Simulation summary

In the lab, S (Fddd) at ambient pressure shows a volume of 25.52 Å³/atom (diffraction).
Task: estimate the LDA result for S [No. 67] (at 2 gigapascals).
Answer: atomic volume 20.0 Å³/atom

Q: What does LDA give for Sn2As2Te5 [No. 8]?
A: The atomic volume is 29.4 Å³/atom.

Task: estimate the r²SCAN+rVV10 result for Hf2WS3Se3 [No. 156].
Answer: atomic volume 22.1 Å³/atom

Q: What does GGA-PBEsol give for K2PBr5 [No. 107]?
A: The atomic volume is 32.6 Å³/atom.

Task: estimate the PET-MAD-S 1.6 (machine-learned potential) result for Zr2AgAl [P4/mmm].
Answer: atomic volume 19.4 Å³/atom

Task: estimate the GGA-PBEsol result for ScAl3AsS3 [No. 71].
Answer: atomic volume 17.5 Å³/atom

Experimentally, unstrained Pd (Fm-3m) has a volume of 14.75 Å³/atom (diffraction).
Task: estimate the GGA-PBEsol result for Pd (+3.6% strain applied along the [110] axis).
Answer: atomic volume 14.7 Å³/atom

Q: What does vdW-DF give for SbInS3 [No. 161]?
A: The atomic volume is 26.9 Å³/atom.

Q: What does BEEF-vdW give for SrMgPtGe2 [No. 119] (biaxial ε_∥ = +0.75%, (001) plane)?
A: The atomic volume is 21.5 Å³/atom.

As measured, unstrained BaNiO3 (P63/mmc) has a volume of 13.20 Å³/atom (diffraction).
Q: What does r²SCAN give for 2H-BaNiO3 (biaxial ε_∥ = -0.75%, (10-10) plane)?
A: The atomic volume is 13.1 Å³/atom.

Q: What does LDA give for In2Ga2AlSb5 [No. 160]?
A: The atomic volume is 30.3 Å³/atom.

Q: What does r²SCAN give for NaLiAu2Pb2Te4 [No. 3] (-3% strain applied along the [100] axis)?
A: The atomic volume is 30.9 Å³/atom.

Q: What does PET-MAD-S 1.6 (machine-learned potential) give for MgSc2Ta [No. 65]?
A: The atomic volume is 22.0 Å³/atom.

Q: What does r²SCAN give for CsSnTeS2 [No. 1]?
A: The atomic volume is 37.2 Å³/atom.

Q: What does r²SCAN+rVV10 give for WMo2Se2Te4 [No. 156]?
A: The atomic volume is 24.6 Å³/atom.

Q: What does SevenNet-l3i5 (machine-learned potential) give for Be2Al2Si2P5N [No. 1]?
A: The atomic volume is 16.0 Å³/atom.